{"compound": "LaYAl2O6", "space_group": "R32", "system": "+3.6% uniaxial strain along [11-20]", "method": "DFT (r2SCAN)", "volume per atom [A^3/atom]": 10.8}
{"compound": "HfNb2CN2", "space_group": "No. 164", "method": "PET-OMat-S (machine-learned potential)", "remark": "without LO-TO splitting", "highest phonon wavenumber at q = 0 (without LO–TO splitting) [1/cm]": 633}
{"compound": "SbI3 (antimony triiodide)", "system": "sheet, biaxial strain ε∥ = -0.8%", "method": "PET-OMat-S (machine-learned potential)", "softest optical mode frequency at q = 0 (negative if unstable) [1/cm]": 27.70}
{"compound": "monoclinic nickel diphosphide", "space_group": "No. 15", "system": "ε_biax = +1.6% in the (100) plane, all other strains zero", "method": "DFT (LDA)", "remark": "doubtful: the k-points may have missed a band edge, or a crossing of bands", "conduction-band effective mass [m₀]": 0.86}
{"compound": "TiN", "space_group": "Fm-3m", "system": "on the lattice of HfN", "method": "DFT (PBEsol)", "near-Fermi-level density of states (DOS, window half-width ≈ 0.2 eV) [states/eV per atom]": 0.540, "mean Fermi velocity ⟨vF⟩ [10⁵ m/s]": 5.832, "shear modulus (VRH average) [GPa]": 106.6, "aggregate Young's modulus Y (VRH) [GPa]": 244.2, "single-crystal elastic constant C11 [GPa]": 214.3, "single-crystal elastic constant C12 [GPa]": 64.89, "experiment": "unstrained TiN (Fm-3m): shear modulus = 173 GPa (Brillouin scattering), Young's modulus = 350 GPa; unstrained TiN (cubic, Fm-3m): C11 = 625 GPa, C12 = 165 GPa"}
{"compound": "strontium hafnium tin oxide Sr3Hf2SnO9", "space_group": "No. 164", "system": "biaxial ε∥ = +1.6%, (0001) plane", "method": "DFT (PBEsol)", "volume per atom [A^3/atom]": 13.9}
{"compound": "indium gallium nitride InGaN2", "space_group": "No. 186", "system": "P = 2 GPa", "method": "DFT (PBEsol)", "remark": "doubtful: the gap is so narrow that the bands may be inverted", "conduction-band effective mass [m₀]": 0.08}
{"compound": "strontium aluminum niobium oxide SrAl2NbO6", "space_group": "No. 164", "method": "MACE-MPA-0 (machine-learned potential)", "ΔEf [eV per atom]": -2.76}
{"compound": "Na6O2BrI", "space_group": "No. 123", "method": "DFT (r2SCAN)", "directional harmonic mean hole mass ⟨1/mh*⟩⁻¹ [m₀]": 1.624}
{"compound": "intermetallic AgCo5Sn2", "space_group": "No. 6", "method": "MACE-MPA-0 (machine-learned potential)", "bulk elastic modulus [GPa]": 144}
{"compound": "InS (indium monosulfide)", "space_group": "No. 187", "system": "biaxial ε∥ = +1.5%, (0001) plane", "method": "DFT (LDA)", "remark": "without LO-TO splitting", "highest phonon wavenumber at q = 0 (without LO–TO splitting) [1/cm]": 290, "experiment": "unstrained InS (Pnnm): highest zone-centre phonon = 317.6 cm⁻¹ (single crystal, 300 K, Raman scattering)"}
{"compound": "NiO (nickel oxide)", "system": "sheet, biaxial strain ε∥ = +1.5%", "method": "DFT (PBEsol)", "average nearest-neighbor distance [angstrom]": 1.915, "thickness between the outermost atoms [angstrom]": 0.000, "minimum distance from O to its nearest neighbors [angstrom]": 1.915, "longest O bond length in the first coordination shell [angstrom]": 1.915}
{"compound": "In6AlN5As2", "space_group": "No. 160", "method": "PET-OMat-S (machine-learned potential)", "remark": "without LO-TO splitting", "highest phonon wavenumber at q = 0 (without LO–TO splitting) [1/cm]": 530}
{"compound": "intermetallic Ru3Co2Ni", "space_group": "No. 164", "system": "cell parameters taken from Fe3Co2Ni", "method": "revPBE", "near-Fermi-level density of states (DOS, window half-width ≈ 0.2 eV) [states/eV per atom]": 1.266, "spin polarisation of the electronic states near the Fermi level [%]": -35.29, "largest atomic spin magnetic moment [Bohr magnetons]": 1.195}
{"compound": "InAlGa2N3P", "space_group": "No. 6", "system": "biaxial ε∥ = -1%, (001) plane", "method": "DFT (r2SCAN)", "remark": "doubtful: the gap is so narrow that the bands may be crossed or inverted", "calculated lowest direct bandgap [eV]": 0.059}
{"compound": "AlN (aluminum nitride)", "system": "biaxial ε∥ = -2.4%, (10-10) plane", "method": "WC", "conduction-band effective mass [m₀]": 0.30}
{"compound": "rhombohedral antimony", "space_group": "No. 166", "system": "biaxial ε∥ = -2%, (0001) plane", "method": "PBE+D3(BJ)", "volume per atom [A^3/atom]": 29.3, "experiment": "unstrained Sb (R-3m): volume = 30.14 Å³/atom (diffraction)"}
{"compound": "Ge2CO6", "space_group": "No. 21", "method": "MACE-MPA-0 (machine-learned potential)", "ΔEf [eV per atom]": -1.39}
{"compound": "ZrTiH2", "space_group": "Pmmm", "method": "RPBE", "softest optical mode frequency at q = 0 (negative if unstable) [1/cm]": 160.2}
{"compound": "V2ReRu", "space_group": "Fm-3m", "system": "on the lattice of Ta2ReRu", "method": "PET-OMat-S (machine-learned potential)", "softest optical mode frequency at q = 0 (negative if unstable) [1/cm]": 32.36}
{"compound": "Co2Cl3Br3", "system": "sheet", "method": "DFT (PBE)", "remark": "doubtful", "EA [eV]": 5.57}
{"compound": "Pb2SSe", "space_group": "No. 166", "method": "DFT (LDA)", "volume per atom [A^3/atom]": 26.1}
{"compound": "scandium yttrium aluminum nitride Sc2Y2AlN5", "space_group": "No. 160", "method": "DFT (PBE)", "remark": "doubtful: the gap is so narrow that the bands may be crossed or inverted", "calculated electronic band gap [eV]": 0.14}
{"compound": "nickel yttrium oxide NiY2O4", "space_group": "No. 139", "method": "MACE-MPA-0 (machine-learned potential)", "volume per atom [A^3/atom]": 12.1}
{"compound": "SnTe (tin telluride)", "system": "sheet", "method": "DFT (LDA)", "softest optical mode frequency at q = 0 (negative if unstable) [1/cm]": 38.60}
{"compound": "cubic strontium zirconate", "space_group": "No. 221", "method": "DFT (PBEsol)", "Poisson's ratio νH in the Hill approximation": 0.259, "vL (polycrystal) [km s⁻¹]": 7.374, "transverse acoustic velocity vT in polycrystalline form [km s⁻¹]": 4.204, "Debye temperature ΘD from the average sound velocity [K]": 576.0, "experiment": "SrZrO3 (Pnma): Poisson's ratio = 0.25"}
{"compound": "calcium lead zirconium oxide CaPbZr2O6", "space_group": "No. 38", "method": "MACE-MPA-0+D3(BJ) (machine-learned potential)", "volume per atom [A^3/atom]": 14.2}
{"compound": "chromium platinum telluride CrPtTe4", "space_group": "No. 10", "system": "P = 8 GPa", "method": "rev-vdW-DF2", "near-Fermi-level density of states (DOS, window half-width ≈ 0.2 eV) [states/eV per atom]": 0.350, "spin polarisation of the electronic states near the Fermi level [%]": 11.57, "largest atomic spin magnetic moment [Bohr magnetons]": 2.692}
{"compound": "vanadium nickel silicide VNi4Si10", "space_group": "No. 166", "method": "DFT (PBEsol)", "volume per atom [A^3/atom]": 13.3}
{"compound": "scandium indium nitride Sc3In2N5", "space_group": "No. 139", "system": "+2.25% [001] uniaxial strain", "method": "DFT (PBE)", "average lateral strain [%]": -0.568}
{"compound": "spinel CdY2Se4", "space_group": "Fd-3m", "method": "DFT (PBEsol)", "ΔEf [eV per atom]": -1.50}
{"compound": "Si", "space_group": "Ia-3", "method": "DFT (LDA)", "volume per atom [A^3/atom]": 17.8, "experiment": "volume = 18.26 Å³/atom (diffraction)"}